First-principles data

1. CuAl5Se8 (space group C2): DFT-HSE06 ε∞ 5.69, refractive index 2.39, n_max − n_min 0.015, reflectance R (hν < Eg) 0.167, electronic polarizability 48.7 Å³ per formula unit
2. cubic Hg3Te2Cl2 (space group No. 199): r2SCAN and r2SCAN+rVV10 ε∞ 6.83, ionic permittivity 13.8, refractive index 2.61, n_max − n_min 0.000, reflectance R (hν < Eg) 0.199, electronic polarizability 31.8 Å³ per formula unit; vs measured: refractive index = 2.68 (at 700 nm, measured dispersion)
3. rhombohedral CsMgH3 (space group No. 166): DFT-HSE06 ε∞ 3.38, refractive index 1.84, n_max − n_min 0.001, reflectance R (hν < Eg) 0.087, electronic polarizability 8.78 Å³ per formula unit
4. trigonal Bi2In4S9 (space group No. 165): DFT-r2SCAN ε∞ 9.14, ionic permittivity 17.2, refractive index 3.02, n_max − n_min 0.050, reflectance R (hν < Eg) 0.253, electronic polarizability 62.9 Å³ per formula unit
5. orthorhombic VRe2O9 (space group No. 36): r2SCAN+U+rVV10 and HSE06 ε∞ 3.33, ionic permittivity 2.44, refractive index 1.82, n_max − n_min 0.121, reflectance R (hν < Eg) 0.085, electronic polarizability 18.6 Å³ per formula unit
6. tetragonal Ag3InGa2Se6 (space group No. 82): r2SCAN and r2SCAN+rVV10 ε∞ 7.92, ionic permittivity 2.82, refractive index 2.81, n_max − n_min 0.005, reflectance R (hν < Eg) 0.226, electronic polarizability 50.9 Å³ per formula unit
7. CCTO (CCTO): r2SCAN and HSE06 ε∞ 5.83, ionic permittivity 132, refractive index 2.41, n_max − n_min 0.000, reflectance R (hν < Eg) 0.171, electronic polarizability 29.7 Å³ per formula unit; vs measured: electronic permittivity = 6.5 (perovskite-derived cubic, single crystal, infrared reflectivity fit); CaCu3Ti4O12 (Im-3): refractive index = 2.85 (film, at 532 nm)
8. tetragonal HfTiO4 (hafnium titanate) (space group No. 109): DFT-HSE06 ε∞ 4.99, refractive index 2.23, n_max − n_min 0.144, reflectance R (hν < Eg) 0.146, electronic polarizability 9.39 Å³ per formula unit; vs measured: HfTiO4 (orthorhombic, Pbcn): refractive index = 2.08 (film, at 550 nm, as deposited, XPS Hf:Ti 0.48:0.52)
9. triclinic K2ZnSb(SH)S3 (space group No. 2): DFT-HSE06 ε∞ 4.01, refractive index 2.00, n_max − n_min 0.227, reflectance R (hν < Eg) 0.112, electronic polarizability 26.7 Å³ per formula unit
10. orthorhombic BaAl4O7 (space group No. 31): DFT-r2SCAN ε∞ 2.79, ionic permittivity 7.84, refractive index 1.67, n_max − n_min 0.011, reflectance R (hν < Eg) 0.063, electronic polarizability 14.4 Å³ per formula unit
11. PbS (space group I4/mmm): r2SCAN and r2SCAN+rVV10 ε∞ 10.1, ionic permittivity 143, refractive index 3.18, n_max − n_min 0.839, reflectance R (hν < Eg) 0.272, electronic polarizability 10.2 Å³ per formula unit; vs measured: PbS (Fm-3m): refractive index = 3.91 (average index, visible light); PbS (rock-salt, Fm-3m): electronic permittivity = 18.4
12. monoclinic NiTi2O2(PO4)2 (space group No. 14): r2SCAN+U and HSE06 ε∞ 3.62, ionic permittivity 7.49, refractive index 1.90, n_max − n_min 0.182, reflectance R (hν < Eg) 0.097, electronic polarizability 19.2 Å³ per formula unit
13. monoclinic MgNiGe2O6 (space group No. 15): r2SCAN+U and HSE06 ε∞ 3.40, ionic permittivity 4.62, refractive index 1.84, n_max − n_min 0.039, reflectance R (hν < Eg) 0.088, electronic polarizability 11.5 Å³ per formula unit
14. cubic CuAsF6 (copper(I) hexafluoroarsenate) (space group No. 225): DFT-HSE06 ε∞ 3.08, refractive index 1.76, n_max − n_min 0.000, reflectance R (hν < Eg) 0.075, electronic polarizability 11.5 Å³ per formula unit
15. monoclinic RbBe2P3O10 (space group No. 15): DFT-r2SCAN ε∞ 2.30, ionic permittivity 2.87, refractive index 1.52, n_max − n_min 0.020, reflectance R (hν < Eg) 0.042, electronic polarizability 15.3 Å³ per formula unit
16. triclinic Hf2MoO6 (space group No. 2): DFT-HSE06 ε∞ 5.36, refractive index 2.32, n_max − n_min 0.352, reflectance R (hν < Eg) 0.157, electronic polarizability 14.2 Å³ per formula unit
17. hexagonal LiSrP (space group No. 194): DFT-r2SCAN ε∞ 6.96, ionic permittivity 12.7, refractive index 2.64, n_max − n_min 0.237, reflectance R (hν < Eg) 0.203, electronic polarizability 10.6 Å³ per formula unit
18. monoclinic NiSn(PO4)2 (space group No. 11): DFT-HSE06 ε∞ 2.99, refractive index 1.73, n_max − n_min 0.033, reflectance R (hν < Eg) 0.071, electronic polarizability 13.2 Å³ per formula unit
19. orthorhombic Mg2GaPN4 (space group No. 31): DFT-r2SCAN ε∞ 4.36, ionic permittivity 4.32, refractive index 2.09, n_max − n_min 0.120, reflectance R (hν < Eg) 0.124, electronic polarizability 11.1 Å³ per formula unit
20. tetragonal KMgCl3 (potassium magnesium chloride) (space group No. 127): DFT-HSE06 ε∞ 2.65, refractive index 1.63, n_max − n_min 0.004, reflectance R (hν < Eg) 0.057, electronic polarizability 10.2 Å³ per formula unit
21. AgGaSnS4 (space group I-4): r2SCAN and r2SCAN+rVV10 ε∞ 6.12, ionic permittivity 2.97, refractive index 2.47, n_max − n_min 0.016, reflectance R (hν < Eg) 0.180, electronic polarizability 24.9 Å³ per formula unit
22. Ba2SmOsO6 (space group Fm-3m): DFT-HSE06 ε∞ 4.78, refractive index 2.19, n_max − n_min 0.000, reflectance R (hν < Eg) 0.139, electronic polarizability 20.2 Å³ per formula unit
23. MgV2O5 (space group Cmcm): DFT-HSE06 ε∞ 3.40, refractive index 1.84, n_max − n_min 0.062, reflectance R (hν < Eg) 0.088, electronic polarizability 10.7 Å³ per formula unit
24. SiSeS (space group Cmmm): r2SCAN and r2SCAN+rVV10 ε∞ 4.70, ionic permittivity 1.09, refractive index 2.17, n_max − n_min 0.476, reflectance R (hν < Eg) 0.136, electronic polarizability 9.80 Å³ per formula unit